DFT results

LaZrN2 [R-3m], +0.75% biaxial strain in the (0001) plane by SG4 → calculated bandgap 0.00 eV
tetragonal BiBa$_4$Te$_2$I [I4/mmm] by HSE → calculated bandgap 1.11 eV
cubic ZnRhBa$_2$Se$_6$ [Fm-3m] by SOGGA11 → calculated bandgap 0.00 eV
orthorhombic FeNa$_2$Br$_4$ [Cmmm], 120-degree spiral spin configuration by GGA-PBEsol → calculated bandgap 0.00 eV
Rh3Co [Pm-3m], -1.5% uniaxial strain along [110] by GGA-PBEsol → calculated bandgap 0.00 eV
monoclinic MnFeSe$_3$ [P2$_1$/m] by mBEEF → calculated bandgap 0.00 eV
orthorhombic GaInSSe [Pmn2$_1$], +2% biaxial strain parallel to (001) by r²SCAN → calculated bandgap 1.78 eV
triclinic Pd$_2$Si$_5$GeP$_4$ [P1], uniaxial strain ∥ [010]: -4.5%, transverse dimensions constant by HSE → calculated bandgap 0.55 eV
rhombohedral Ga$_5$N$_2$PSb$_2$ [R3m] by r2SCAN+D3(BJ) → calculated bandgap 0.00 eV
trigonal MnRu$_2$ [P-3m1], in the unit cell of Fe$_2$Mn by HSE → calculated bandgap 0.00 eV
triclinic InSeCl$_7$ [P1], external pressure of 2 GPa by DFT-LDA → calculated bandgap 2.78 eV
tetragonal Al$_3$LaMg$_4$ [P4/mmm], -3% biaxial strain parallel to (100) by GGA-PBEsol → calculated bandgap 0.00 eV
ZrTi3N4 [Cmmm] by DFT-LDA → calculated bandgap 0.00 eV
monoclinic Tb$_3$TlRb$_2$S$_6$ [C2/m], external pressure of 1 GPa by HSE (remark: doubtful: the k-points may have missed a band edge, or a crossing of bands) → calculated bandgap 2.94 eV
cubic LiPt$_2$ [Fd-3m] by r²SCAN → calculated bandgap 0.00 eV
In3Al2B3P8 [P222], +2% biaxial strain in the (010) plane by M08-HX → calculated bandgap 3.33 eV
hexagonal beta-CuCNS, -2.4% axial strain in the [1-100] direction by GLLB-SC → calculated bandgap 3.29 eV; vs expt.: unstrained CuCNS (P63mc): band gap 3.6 eV
tetragonal SnIn$_4$Sb$_2$Se [I-42m] by SCAN → calculated bandgap 0.00 eV
MgIrLi2 [I4/mmm] by LAK → calculated bandgap 0.00 eV
monoclinic C$_8$H$_{18}$N$_2$O$_4$ [C2/m], external pressure of 4 GPa by r2SCAN+D3(BJ) → calculated bandgap 5.14 eV
Li5NBr2 [Immm], -1.5% biaxial strain in the (001) plane by DD-RSH-CAM → calculated bandgap 4.48 eV
As<sub>3</sub>Co<sub>4</sub>Eu [P4/mmm] by PBEsol+SOC → calculated bandgap 0.00 eV
rhombohedral Bi$_3$SbTe$_6$ [R-3m], external pressure of 4 GPa by DFT-LDA (remark: doubtful: the gap is so narrow that the bands may be crossed or inverted) → calculated bandgap 0.13 eV
Cr4SiN3 [P63/mmc] by HSE (remark: not the ground state) → calculated bandgap 0.00 eV